Simulation summary

Calculations on δ-TiH2 (Fm-3m) with DFT-PBEsol yield a lowest ω_opt(Γ) (< 0 if imaginary) of 1162 cm-1. With PET-OMAD-S (machine-learned potential), we obtain for half-Heusler MgPtSb a VRH shear modulus G of 34.70 GPa, an E_VRH of 92.81 GPa, a C11 of 134.6 GPa, a C12 of 75.52 GPa, a C44 of 38.65 GPa and a Poisson's ratio (Hill) of 0.338. When LaPb3 (Pm-3m) is measured, the formation enthalpy is -229.3 kJ/mol (300 K, direct isoperibol calorimetry). With WC, we obtain for LaPb3 (Pm-3m) a ΔEf of -0.5 eV atom⁻¹. In the lab, CaS (Fm-3m) shows a volume of 23.03 Å³/atom (diffraction). With PBE+D3(BJ), we obtain for rock-salt CaS a cell volume per atom of 22 Å³/atom.